Simulation summary

PBEsol gives silicon monophosphide (Fm-3m) a density of 3.28 g/cm³ and a states at Fermi level of 0.28 per eV per atom. In the lab, SiP (Cmc21) shows a density of 2.4 g/cm³ (powder).

rev-vdW-DF2 predicts that PbTeI6 (R-3) has a volume of 42 Å³ per atom.

r2SCAN+rVV10 gives Y4SiCl6 (Pbam) a formation energy of -2.2 eV per atom.

LDA predicts that LiSrSb (F-43m) has a volume of 31 Å³ per atom. When LiSrSb (Pnma) is measured, the volume is 27.29 Å³/atom (diffraction).

PBEsol gives rock-salt SnP (Fm-3m) a logarithmic mean energy of the phonons that couple of 20.6 meV, a London penetration depth without defects of 27 nm, a coherence length without defects of 1473 nm and a product of λ and the phonons' mean square energy of 242 meV².

r2SCAN+rVV10 predicts that LiYF4 (I41/a) (remark: without LO-TO splitting) has a highest zone-center phonon of 490 cm⁻¹. In experiments on it, the highest zone-centre phonon is 447 cm⁻¹ (Raman).

HSE06 predicts that Ra2Pb(BO3)2 (C2/m) has a calculated least direct gap of 4.28 eV.

r2SCAN predicts that Fe3Mo2S3 (Imm2) has a volume of 15 Å³ per atom.